Calculated properties

cubic EuF2 (Fm-3m), (111) slab
functional: the study of adsorption in HSE06 (starting from r²SCAN's structures)
ΔE_ads(CO) at the HSE06 level: -0.14 eV

monoclinic MgHgS2HCl (P21/m)
functional: HSE06+D3
calculated band-gap energy: 2.48 eV

triclinic LiNa2Ge3S6 (P-1)
functional: HSE06
formation energy: -0.79 eV per atom

monoclinic Ir2Y6O (P21/c)
functional: r²SCAN
remark: the magnetic order is undecided
largest atomic magnetic moment: 0.01 Bohr magnetons
saturation magnetization: 0.02 T
abs(P(E_F)): 2 %

cubic In4CdCaSe4S4 (F-43m)
functional: r²SCAN+rVV10
donor level depth E_C − E_D (hydrogenic model): 11.6 meV
effective donor Bohr radius a_D: 46.9 Å
ε_static (point-charge screening): 13.2

GeS2 (I-42d)
functional: r²SCAN
formation energy: -0.38 eV per atom
experiment: GeS2 (P21/c): formation enthalpy = -125 kJ/mol (at 298 K, by fluorine bomb calorimetry)

Rh2PtSn (R-3m)
functional: r²SCAN
formation energy: -0.30 eV per atom

monoclinic Ti6Cs2O6N3 (P21/c)
functional: r²SCAN
formation energy: -2.52 eV per atom

rhombohedral Rh2Ge3Te3 (R-3)
functional: r²SCAN+rVV10, without spin-orbit coupling, at 300 K
m*_DOS,e: 4.01 m₀
hole DOS mass: 0.17 m₀

cubic AlZn7Pt48Ni7La (F-43m), (111) slab
functional: RPBE
ΔE_H (RPBE): -0.34 eV
OH adsorption energy (RPBE): -0.31 eV
relative adsorption energy E_ad(H) − E_ad(OH) at the RPBE level: -0.03 eV

monoclinic BeZnGeSiN4 (Pc), (100) slab
functional: r²SCAN
γ_surf: 2.16 J m⁻²

orthorhombic BeKN (Cmce)
functional: HSE06
calculated E_g (direct): 2.75 eV

orthorhombic Cd8Hf8O (Pmm2), ISPIN = 1
functional: r²SCAN
density: 10.88 g/cm3
cohesion energy: 3.90 eV per atom
DOS at the Fermi level: 0.594 per eV per atom

orthorhombic PdF2 (Pbcn)
functional: HSE06
average volume per atom: 14.0 A^3/atom
experiment: PdF2 (P42/mnm): volume = 13.87 Å³/atom (diffraction)

monoclinic Pt4Pd4Rh4Li6Ge3Si3 (C2/m)
functional: r²SCAN+rVV10
formation energy: -0.70 eV per atom

monoclinic TcVSi4 (P21/m)
functional: r²SCAN
density: 5.43 g/cm3
decomposition energy ΔE_d (compound minus competing phases): 28 meV/atom
cohesion energy: 5.41 eV per atom
DOS at the Fermi level: 0.17 per eV per atom

BaSr3Ga2Nb2O12 (P42/mcm), (101) surface
functional: r²SCAN
γ_surf: 1.35 J m⁻²

orthorhombic VSc2O5 (Cmcm)
functional: HSE06
magnetic moment per atom: 0.00 μB per atom

hexagonal ThCa26C27Se9 (P-6m2)
functional: B3LYP
magnetic moment per atom: 0.00 μB per atom

monoclinic AlZn6AgTe2S6 (Cm)
functional: HSE06
calculated band-gap energy: 2.03 eV

hexagonal Ir2Co (P63/mmc), (10-10) slab
functional: r²SCAN
workfunction: 5.23 eV

triclinic MoAl6InAg8F32 (P-1)
functional: r²SCAN
density: 5.15 g/cm3
decomposition energy ΔE_d (compound minus competing phases): 63 meV/atom
cohesion energy: 4.44 eV per atom

Ta3Co3GaSb2 (Imm2)
functional: r²SCAN
density: 11.47 g/cm3
decomposition energy ΔE_d (compound minus competing phases): 58 meV/atom
cohesion energy: 5.38 eV per atom
DOS at the Fermi level: 0.48 per eV per atom

hexagonal AlInO3 (P63/mmc)
functional: r²SCAN
modulus of rigidity (G): 99 GPa
Young's modulus E: 256 GPa